{"formula": "perovskite rubidium copper trifluoride", "sg": "I4/mcm, tetragonal", "xc": "DFT-r2SCAN", "max. atomic moment [μ_B]": 0.72, "Js [T]": 0.00, "lowest energy among non-FM spin configurations, referenced to FM [meV per magnetic atom]": -59}
{"formula": "Pb2MgTeO6", "sg": "R3", "xc": "DFT-r2SCAN", "crystal density [g/cc]": 8.62, "E_hull (compound itself excluded from the hull) [meV per atom]": 0, "energy of cohesion [eV/atom]": 4.28}
{"formula": "quartz-type boron arsenate", "xc": "DFT-r2SCAN", "incompressibility [GPa]": 87, "measured": "BAsO4 (I-4): bulk modulus 49 GPa (powder, high-pressure X-ray diffraction)"}
{"formula": "AlP", "sg": "P6cc", "case": "no spin", "xc": "DFT-r2SCAN", "crystal density [g/cc]": 1.90, "energy of cohesion [eV/atom]": 4.08, "measured": "AlP (cubic, F-43m): density 2.4 g/cm³ (300 K); AlP (zincblende, F-43m): cohesive energy 198 kcal/mol, or 4.29 eV per atom"}
{"formula": "NaMo2O4", "sg": "P21/m, monoclinic", "xc": "DFT-PBEsol", "magnetization M [μ_B/atom]": 0.0}
{"formula": "Sr2ScVO6", "sg": "I4/m, tetragonal", "xc": "DFT-r2SCAN", "crystal density [g/cc]": 5.00, "E_hull (compound itself excluded from the hull) [meV per atom]": 63, "energy of cohesion [eV/atom]": 6.18}
{"formula": "MnWBr5", "sg": "C2221, orthorhombic", "xc": "r2SCAN+U+rVV10", "crystal density [g/cc]": 5.06}
{"formula": "Tl3AsS3", "sg": "R3m, rhombohedral", "xc": "r2SCAN+rVV10", "atomic volume [Å3/atom]": 26, "measured": "volume 26.41 Å³/atom (diffraction)"}
{"formula": "AgAuTe4", "sg": "P2/c, monoclinic", "xc": "DFT-r2SCAN", "ΔHf [eV/atom]": -0.1}
{"formula": "Sr2MnUO6", "sg": "Fm-3m", "xc": "r2SCAN+U", "crystal density [g/cc]": 6.47, "measured": "Sr2MnUO6 (distorted perovskite, P21/c): density 6.6 g/cm³ (from lattice constant, X-ray)"}
{"formula": "NaSr2Pd3Zn2", "sg": "Cmcm, orthorhombic", "xc": "DFT-r2SCAN", "shear modulus [GPa]": 19, "Young's modulus [GPa]": 51}
{"formula": "NiZnGe", "sg": "I4/mmm, tetragonal", "xc": "DFT-r2SCAN", "magnetization M [μ_B/atom]": 0.0}